KPbFeOF<sub>6</sub> (space group P2<sub>1</sub>/m, monoclinic) / HSE06 hybrid DFT / computed lowest direct bandgap 4.14 eV / computed band gap with SOC 4.15 eV
chalcopyrite CuAlSe<sub>2</sub> (space group I-42d, tetragonal), on the r2SCAN structure / G0W0 from PBE / computed lowest direct bandgap 2.33 eV; vs experimental value: band gap = 2.65 eV